First-principles data

PET-OMat-S (machine-learned potential) gives trigonal C₆Si₅Sn (P3m1, no. 156) a G_Hill of 150.7 GPa, a Young's modulus (Voigt–Reuss–Hill average) of 354.7 GPa, an elastic constant C11 of 394.0 GPa, an elastic constant C12 of 85.44 GPa, an elastic constant C13 of 54.50 GPa and an elastic constant C33 of 471.0 GPa.

GGA-PBEsol predicts that wurtzite GaP (P63mc) has a G_Hill of 49.44 GPa, a Young's modulus (Voigt–Reuss–Hill average) of 124.7 GPa, an elastic constant C11 of 159.2 GPa, an elastic constant C12 of 57.76 GPa and an elastic constant C13 of 40.70 GPa. In the lab, GaP (F-43m) shows a Young's modulus of 140 GPa. In the lab, GaP (zincblende, F-43m) shows a shear modulus of 58 GPa (isotropic polycrystal average).

GGA-PBE predicts that hexagonal GaInO₃ (P6₃/mmc, no. 194) has a G_Hill of 72.63 GPa, a Young's modulus (Voigt–Reuss–Hill average) of 190.3 GPa, an elastic constant C11 of 256.4 GPa, an elastic constant C12 of 133.9 GPa and an elastic constant C13 of 118.4 GPa.

DFT-LDA gives rhombohedral ordered In₀.₂₅Ga₀.₅Al₀.₂₅Sb (R3m, no. 160) (remark: doubtful) a G_Hill of 28.59 GPa, a Young's modulus (Voigt–Reuss–Hill average) of 72.39 GPa, an elastic constant C11 of 92.57 GPa, an elastic constant C12 of 34.30 GPa, an elastic constant C13 of 26.75 GPa and an elastic constant C33 of 103.2 GPa.

GGA-PBEsol predicts that L12 Ag₃Mg (Pm3̄m, no. 221) has a G_Hill of 34.60 GPa, a Young's modulus (Voigt–Reuss–Hill average) of 92.80 GPa, an elastic constant C11 of 121.7 GPa, an elastic constant C12 of 84.98 GPa and an elastic constant C44 of 52.85 GPa.

MACE-MPA-0 (machine-learned potential) predicts that InB2P3 (Imm2) has a G_Hill of 44.72 GPa and a Young's modulus (Voigt–Reuss–Hill average) of 116.8 GPa.

GGA-PBE predicts that fluorite-type SnO2 (Fm-3m) has a G_Hill of 55.47 GPa, a Young's modulus (Voigt–Reuss–Hill average) of 151.4 GPa, an elastic constant C11 of 468.0 GPa, an elastic constant C12 of 45.62 GPa, an elastic constant C44 of 12.00 GPa and a Voigt-Reuss-Hill Poisson ratio ν_VRH of 0.365. Experiment gives SnO2 (P42/mnm) a shear modulus of 101.7 GPa, a Young's modulus of 262 GPa (single crystal, Voigt-Reuss-Hill average of ultrasonic elastic constants) and a Poisson's ratio of 0.291 (polycrystal, 293 K).

PET-OMat-S (machine-learned potential) predicts that B1 MgO has a G_Hill of 116.9 GPa, a Young's modulus (Voigt–Reuss–Hill average) of 279.5 GPa, an elastic constant C11 of 271.9 GPa, an elastic constant C12 of 93.23 GPa, an elastic constant C44 of 140.0 GPa and a Voigt-Reuss-Hill Poisson ratio ν_VRH of 0.195. When MgO (Fm-3m) is measured, the shear modulus is 131 GPa (periclase, 298 K, VRH aggregate from single-crystal moduli), the Young's modulus is 320 GPa (cubic), the C11 is 286 GPa (periclase, single crystal, 298 K), the C12 is 92 GPa (cubic, single crystal, 298 K), the C44 is 155 GPa and the Poisson's ratio is 0.18 (295 K, Voigt-Reuss-Hill average of measured elastic constants).

MACE-MPA-0 (machine-learned potential) gives WNbMo2 (Fm-3m) a G_Hill of 122.5 GPa, a Young's modulus (Voigt–Reuss–Hill average) of 325.6 GPa, an elastic constant C11 of 570.5 GPa, an elastic constant C12 of 190.7 GPa, an elastic constant C44 of 90.65 GPa and a Voigt-Reuss-Hill Poisson ratio ν_VRH of 0.329.

r2SCAN meta-GGA predicts that hexagonal AsBa₂Br₂Cs (P6̄m2, no. 187) has a G_Hill of 11.25 GPa, a Young's modulus (Voigt–Reuss–Hill average) of 28.84 GPa, an elastic constant C11 of 36.56 GPa, an elastic constant C12 of 17.67 GPa and an elastic constant C13 of 12.02 GPa.

PET-OMAD-S+D3(BJ) (machine-learned potential) gives wurtzite InN (P63mc) a G_Hill of 49.68 GPa, a Young's modulus (Voigt–Reuss–Hill average) of 133.1 GPa, an elastic constant C11 of 209.8 GPa, an elastic constant C12 of 112.0 GPa, an elastic constant C13 of 94.81 GPa and an elastic constant C33 of 221.3 GPa. Measurements on it find a C12 of 104 GPa (298 K). Measurements on InN (P63mc) find a C11 of 225 GPa (film, grazing-incidence inelastic x-ray scattering), a C13 of 108 GPa (film, grazing-incidence inelastic x-ray scattering) and a C33 of 265 GPa (film, grazing-incidence inelastic x-ray scattering).

PET-OMat-S (machine-learned potential) predicts that trigonal AsBiNb₂S₄ (P3̄m1, no. 164) has a G_Hill of 29.78 GPa, a Young's modulus (Voigt–Reuss–Hill average) of 80.58 GPa, an elastic constant C11 of 144.8 GPa, an elastic constant C12 of 69.31 GPa, an elastic constant C13 of 43.57 GPa and an elastic constant C33 of 225.1 GPa.

PET-OMAD-S+D3(BJ) (machine-learned potential) predicts that trigonal BaCl₂ (P3̄m1, no. 164) has a G_Hill of 30.70 GPa, a Young's modulus (Voigt–Reuss–Hill average) of 58.62 GPa, a structural energy difference relative to the Pnma form of 161.0 meV per atom and a Voigt-Reuss-Hill Poisson ratio ν_VRH of -0.045.

PET-MAD-S 1.6+D3(BJ) (machine-learned potential) predicts that Zn7S5Se2 (I-4m2) has a G_Hill of 32.91 GPa, a Young's modulus (Voigt–Reuss–Hill average) of 85.90 GPa, an elastic constant C11 of 126.4 GPa, an elastic constant C12 of 34.19 GPa, an elastic constant C13 of 60.18 GPa and an elastic constant C33 of 99.56 GPa.

PET-OMAD-S (machine-learned potential) predicts that trigonal ordered Cd₀.₅Hg₀.₅Te (P3m1, no. 156) has a G_Hill of 11.60 GPa, a Young's modulus (Voigt–Reuss–Hill average) of 31.68 GPa, an elastic constant C11 of 56.08 GPa, an elastic constant C12 of 35.06 GPa, an elastic constant C13 of 26.70 GPa and an elastic constant C33 of 66.08 GPa.

PET-OMat-S (machine-learned potential) gives monoclinic HfLi₂NiS₄ (P2/m, no. 10) a G_Hill of 30.65 GPa and a Young's modulus (Voigt–Reuss–Hill average) of 76.67 GPa.

PET-OMat-S (machine-learned potential) predicts that orthorhombic AlGaInP₃ (Imm2, no. 44) has a G_Hill of 40.69 GPa, a Young's modulus (Voigt–Reuss–Hill average) of 102.7 GPa, a Voigt-Reuss-Hill Poisson ratio ν_VRH of 0.262, a theoretical Vickers hardness (H_v, empirical model) of 6.145 GPa, a longitudinal sound velocity v_l (polycrystalline) of 5.813 km s⁻¹ and a transverse elastic wave velocity in the polycrystal of 3.303 km s⁻¹.

MACE-MPA-0 (machine-learned potential) gives rhombohedral ordered In₀.₇₅Ga₀.₂₅Sb (R3m, no. 160) a G_Hill of 18.65 GPa, a Young's modulus (Voigt–Reuss–Hill average) of 48.82 GPa, an elastic constant C11 of 72.87 GPa, an elastic constant C12 of 29.42 GPa, an elastic constant C13 of 24.37 GPa and an elastic constant C33 of 80.69 GPa.

MACE-MPA-0 (machine-learned potential) predicts that cubic LaPb₃ (Pm3̄m, no. 221) has a G_Hill of 19.54 GPa, a Young's modulus (Voigt–Reuss–Hill average) of 51.86 GPa, an elastic constant C11 of 66.75 GPa, an elastic constant C12 of 41.49 GPa, an elastic constant C44 of 26.18 GPa and a Voigt-Reuss-Hill Poisson ratio ν_VRH of 0.327.

MACE-MPA-0 (machine-learned potential) gives cubic AgGaLiPt (F4̄3m, no. 216) a G_Hill of 12.93 GPa, a Young's modulus (Voigt–Reuss–Hill average) of 37.14 GPa, an elastic constant C11 of 99.64 GPa, an elastic constant C12 of 96.90 GPa, an elastic constant C44 of 36.76 GPa and a Voigt-Reuss-Hill Poisson ratio ν_VRH of 0.437.

GGA-PBE predicts that trigonal ordered Ga₀.₅Al₀.₅As₀.₅Sb₀.₅ (P3m1, no. 156) has a G_Hill of 33.09 GPa, a Young's modulus (Voigt–Reuss–Hill average) of 82.49 GPa, an elastic constant C11 of 103.6 GPa, an elastic constant C12 of 35.20 GPa and an elastic constant C13 of 23.15 GPa.

r2SCAN meta-GGA gives zinc-blende GaSb (F4̄3m, no. 216) a G_Hill of 31.87 GPa, a Young's modulus (Voigt–Reuss–Hill average) of 79.39 GPa, an elastic constant C11 of 83.33 GPa, an elastic constant C12 of 36.37 GPa, an elastic constant C44 of 39.10 GPa and a Voigt-Reuss-Hill Poisson ratio ν_VRH of 0.246. In experiments on it, the shear modulus is 35.4 GPa (zincblende, isotropic polycrystal average), the Young's modulus is 85 GPa (polycrystal, 298 K), the C11 is 88.4 GPa (at 298 K, from ultrasonic wave velocities), the C12 is 40.4 GPa (ZnS type, single crystal, adiabatic), the C44 is 43.3 GPa (cubic, 298 K) and the Poisson's ratio is 0.248 (isotropic average of measured elastic constants).

SevenNet-l3i5 (machine-learned potential) gives BaSc4Si3 (P4/mmm) a G_Hill of 26.67 GPa, a Young's modulus (Voigt–Reuss–Hill average) of 70.23 GPa, an elastic constant C11 of 94.88 GPa, an elastic constant C12 of 48.96 GPa, an elastic constant C13 of 48.12 GPa and an elastic constant C33 of 94.63 GPa.

GGA-PBE predicts that CsRbF2 (R-3m) has a G_Hill of 11.36 GPa, a Young's modulus (Voigt–Reuss–Hill average) of 29.22 GPa, an elastic constant C11 of 37.00 GPa, an elastic constant C12 of 14.52 GPa and an elastic constant C13 of 16.68 GPa.

PET-OMat-S (machine-learned potential) gives Cs2Zn3GeAs4 (C222) a G_Hill of 15.50 GPa, a Young's modulus (Voigt–Reuss–Hill average) of 38.99 GPa, a Voigt-Reuss-Hill Poisson ratio ν_VRH of 0.258, a longitudinal sound velocity v_l (polycrystalline) of 3.049 km s⁻¹, a transverse elastic wave velocity in the polycrystal of 1.742 km s⁻¹ and a Debye temperature derived from elastic moduli of 191.8 K.

MACE-MPA-0 (machine-learned potential) gives GaAlSb2 (P-4m2) a G_Hill of 25.76 GPa, a Young's modulus (Voigt–Reuss–Hill average) of 66.25 GPa, an elastic constant C11 of 93.04 GPa, an elastic constant C12 of 21.75 GPa, an elastic constant C13 of 40.37 GPa and an elastic constant C33 of 72.67 GPa.

SevenNet-0 (machine-learned potential) gives monoclinic InLiO (C2/m, no. 12) a G_Hill of 14.02 GPa, a Young's modulus (Voigt–Reuss–Hill average) of 38.60 GPa, a Voigt-Reuss-Hill Poisson ratio ν_VRH of 0.377, a longitudinal sound velocity v_l (polycrystalline) of 3.953 km s⁻¹, a transverse elastic wave velocity in the polycrystal of 1.759 km s⁻¹ and a Debye temperature derived from elastic moduli of 230.6 K.

PET-OMat-S (machine-learned potential) predicts that cubic Mg₄N (Pm3̄m, no. 221) has a G_Hill of 38.47 GPa, a Young's modulus (Voigt–Reuss–Hill average) of 94.88 GPa, an elastic constant C11 of 93.10 GPa, an elastic constant C12 of 42.33 GPa and an elastic constant C44 of 50.84 GPa.

GGA-PBE predicts that GaAlP2 (R3m) (on the lattice of GaAlAs2) has a G_Hill of 42.92 GPa, a Young's modulus (Voigt–Reuss–Hill average) of 96.83 GPa, an elastic constant C11 of 105.5 GPa, an elastic constant C12 of 15.27 GPa and an elastic constant C13 of 9.50 GPa.

PET-OMat-S (machine-learned potential) predicts that hexagonal Cu₃Hf (P6₃/mmc, no. 194) has a G_Hill of 26.65 GPa, a Young's modulus (Voigt–Reuss–Hill average) of 74.81 GPa, an elastic constant C11 of 157.1 GPa, an elastic constant C12 of 122.8 GPa, an elastic constant C13 of 101.9 GPa and an elastic constant C33 of 198.0 GPa.

MACE-MPA-0 (machine-learned potential) predicts that orthorhombic ordered Hf₀.₅Zr₀.₅GeO₄ (Pmmm, no. 47) has a G_Hill of 93.31 GPa and a Young's modulus (Voigt–Reuss–Hill average) of 240.4 GPa.

GGA-PBE gives NaNbO3 (R3c) a G_Hill of 41.74 GPa, a Young's modulus (Voigt–Reuss–Hill average) of 110.0 GPa, an elastic constant C11 of 188.5 GPa, an elastic constant C12 of 65.98 GPa, an elastic constant C13 of 55.94 GPa and an elastic constant C33 of 175.2 GPa.